Computed values

Within the Boltzmann equation for a metal (on r2SCAN's electron-phonon coupling, with PBEsol's spin-orbit correction), ScHf2N3 (P-3m1, no. 164) is found to have a conduction-electron mean free path at 300 K calculated with r2SCAN plus any correction for spin-orbit interaction of 6.7 nm, a resistivity due to phonon scattering at 300 K, calculated with the r2SCAN functional and any correction for spin-orbit interaction of 15.08 micro-ohm cm, a r2SCAN resistivity of a square wire of width 8 nm at 300 K, including any spin-orbit correction of 24.9 micro-ohm cm, a Drude momentum relaxation time of electrons at 300 K in r2SCAN, with any spin-orbit coupling correction included of 6.5 fs, a ratio of the largest to the smallest principal resistivity of 1.14 and an intrinsic (phonon-limited) resistivity along the easy transport direction at 300 K of 14.47 micro-ohm cm. Within HSE06, NaGaSnS4 (I-4, no. 82) is found to have an atomic volume of 26.4 Å³ per atom. ZnIn2GeN4 (I-42m, no. 121) was studied in a photodiode's simulation (drift-diffusion, with HSE06's gap and carriers and r2SCAN's spectrum), where its bandwidth × quantum efficiency equals 0.00 GHz. Within r2SCAN, NpRu6Al5 (C2/m, no. 12) is found to have an atomic volume of 14.2 Å³ per atom. Within HSE06, strontium orthoplumbate (Cmce, no. 64) is found to have an atomic volume of 16.0 Å³ per atom. As measured, Sr2PbO4 (Pbam) has a volume of 15.47 Å³/atom (diffraction). Si2TeSe (Pm) was studied in PBEsol, where its atomic volume equals 22.3 Å³ per atom. Within HSE06, with r2SCAN's spin-orbit correction, Ba2Mg(BO3)2 (R-3m, no. 166) is found to have a calculated bandgap of the photodiode absorber of 6.55 eV. YPdAg2 (I4/mmm, no. 139) was studied in r2SCAN, where its calculated band-gap energy equals 0.00 eV. Within HSE06, ordered Mg0.8Hg0.2S (R3m, no. 160) is found to have a calculated band-gap energy of 2.32 eV. the (0001) Hf2In4C5 surface (R-3m, no. 166) was studied in r2SCAN, where its surface energy γ equals 0.34 J/m2. the (10-10) Sc2BiSe surface (P63/mmc, no. 194) was studied in r2SCAN, where its work function equals 3.91 eV. AsTeSe (P21/c, no. 14) was studied in HSE06+D3, where its E_form equals -0.02 eV atom⁻¹. KMnBr3 (Pnma) was studied in r2SCAN+U+rVV10, where its crystal density equals 3.95 g/cm3 and its E_hull (compound itself excluded from the hull) equals -18 meV/atom. Experiment gives it a density of 3.87 g/cm³ (NH4CdCl3 type, powder, X-ray). Within r2SCAN+U with the gap of HSE06, with independent particles, Ni2Mn3O8 (C2/m, no. 12) is found to have an imaginary refractive index k of the film at 248 nm of 1.45 and a 248 nm refractive index (RI) of the film of 2.91. PrNdSb (I4/mmm, no. 139) was studied in r2SCAN, where its spectral width of the hyperbolic region equals 0.00 eV, its chroma C* equals 3, its L* colour parameter equals 70.5, its a* (CIE 1976 L*a*b*) equals -3, its b* equals 0.0 and its lowest plasma energy Ep over electric-field directions equals 2.02 eV. Within HSE06, on the structure from r2SCAN, of the electrons alone, at long wavelengths, Gd5C2Cl9 (P21/c, no. 14) is found to have a birefringence Δn of 0.138 and an index of refraction of 1.946. Within r2SCAN, HfRuGa (P-62m, no. 189) is found to have an E_form of -0.64 eV atom⁻¹. Sb3SeS3 (P-1, no. 2) was studied in G0W0 from r2SCAN, where its G0W0 electron lifetime at 2 eV equals 9.6 fs, its electron IMFP at 2 eV (G0W0) equals 3.5 nm, its electron IMFP at 5 eV (G0W0) equals 0.7 nm, its hot-hole lifetime at 2 eV (G0W0) equals 7.8 fs and its G0W0 hole inelastic mean free path at 2 eV equals 1.4 nm. Within r2SCAN, ordered Mg0.5Hg0.5Ag (I-4m2, no. 119) is found to have a calculated band-gap energy of 0.00 eV. Within r2SCANh, Cu2MgSnTe4 (I-42m, no. 121) is found to have an atomic volume of 29.9 Å³ per atom. DyICl2 (C2/m) was studied in HSE06 (remark: 4f levels left out), where its calculated band-gap energy equals 4.42 eV. Ga2SiO4F2 (Pnma) was studied in r2SCAN, where its phonon thermal conductivity κph in the direction where it is highest, from the Boltzmann equation with r2SCAN at 300 K equals 13.10 W m⁻¹ K⁻¹. SrGa2Sb2O7 (R32, no. 155) was studied in HSE06, where its calculated direct band gap equals 4.65 eV, its calculated energy gap including spin-orbit interaction equals 4.38 eV, its crystal density equals 4.72 g/cm3 and its E_hull (compound itself excluded from the hull) equals 17 meV/atom. Within r2SCAN, Ni6Zn2C (P4/mmm, no. 123) (remark: the magnetic order is undecided) is found to have a largest atomic magnetic moment of 0.22 Bohr magnetons, a μ0M of 0.00 T, an absolute spin polarisation at the Fermi level of 0.00 % and a FM stabilisation energy against the most favourable competing order of -3 meV per magnetic atom.